{"compound": "zirconium hafnium niobium oxide Zr2HfNbO8", "space_group": "I-42m, #121", "method": "GGA-PBE", "atomic volume [Å³/atom]": 11.4}
{"compound": "Cu-Ag-In-Sn compound Cu3AgIn3Sn", "space_group": "Pmm2, #25", "method": "GGA-PBE", "atomic volume [Å³/atom]": 19.4}
{"compound": "Ge1 Si1 Ta1 Ti1", "space_group": "Pmn2_1, #31", "method": "GGA-PBE", "atomic volume [Å³/atom]": 16.2}
{"compound": "zirconium tin oxide ZrSnO4", "space_group": "P2_1/c, #14", "method": "GGA-PBE", "atomic volume [Å³/atom]": 11.6}
{"compound": "ScInN2", "space_group": "I41/amd", "method": "PET-OMAD-S (machine-learned potential)", "atomic volume [Å³/atom]": 11.9}
{"compound": "potassium thallium bismuth sulfide K2TlBi3S6", "space_group": "C2/m, #12", "method": "r²SCAN", "atomic volume [Å³/atom]": 27.3}
{"compound": "corundum-type diindium trioxide", "measured": "volume = 12.61 Å³/atom (diffraction)", "method": "GGA-PBEsol", "atomic volume [Å³/atom]": 12.7}
{"compound": "ordered Ge0.5Sn0.5O2", "space_group": "Cmmm, #65", "method": "MACE-MPA-0 (machine-learned potential)", "atomic volume [Å³/atom]": 11.1}